compound  space group  system  method  result  experiment
B1 HfN  -  -  LDA  electronic density of states near the Fermi level (within about 0.2 eV) 0.292 states/eV per atom; average Fermi velocity 11.30 10⁵ m/s; isotropically averaged Drude plasma energy 9.505 eV; orientation-averaged ρλ product 6.393 10⁻¹⁶ Ω m²  HfN (Fm-3m): plasma energy = 8.01 eV (film, 295 K, Drude-Lorentz fit to published optical spectra)
matlockite-type BaFBr  P4/nmm  +2.4% uniaxial strain along [110]  PBEsol  average transverse strain -0.737 %  -